Rh<sub>5</sub>Ti (Cmmm, no. 65), uniaxial strain ε = -2% along [001] / LDA / average volume per atom 13.3 Å^3/atom
CdO (P4<sub>2</sub>/mnm, no. 136) / r²SCAN / average volume per atom 17.2 Å^3/atom; vs experiment: CdO (Fm-3m): volume = 12.94 Å³/atom (diffraction)
MgIn2Se2Te2 (P1) / r²SCAN / average volume per atom 32.5 Å^3/atom
Sn<sub>2</sub>Ir<sub>2</sub>Al (P-3m1, no. 164) / r²SCAN / average volume per atom 18.1 Å^3/atom
BiCu<sub>2</sub>CsCl<sub>6</sub> (R-3, no. 148), at a pressure of 1.5 GPa / MACE-MPA-0+D3(BJ) (machine-learned potential) / average volume per atom 30.4 Å^3/atom
Mn<sub>2</sub>La<sub>2</sub>O<sub>3</sub>Te<sub>2</sub> (I4/mmm, no. 139) / r²SCAN / average volume per atom 20.1 Å^3/atom
LiAgTeBr6 (R3) / optB88-vdW / average volume per atom 28.7 Å^3/atom
HfNbCN (P4/mmm) / PBEsol / average volume per atom 11.2 Å^3/atom
HgSe (P42/mnm) / PET-MAD-S 1.6 (machine-learned potential) / average volume per atom 31.5 Å^3/atom; vs experiment: HgSe (F-43m): volume = 28.07 Å³/atom (diffraction)
HgCd<sub>3</sub>STe<sub>3</sub> (Pm, no. 6), at a pressure of 6 GPa / r2SCANh / average volume per atom 29.2 Å^3/atom
InNd3N (Pm-3m) / PBEsol / average volume per atom 23.3 Å^3/atom; vs experiment: volume = 24.70 Å³/atom (diffraction)
C54 Al<sub>2</sub>Ru, (100) plane strained biaxially by +0.5% / rev-vdW-DF2 / average volume per atom 14.1 Å^3/atom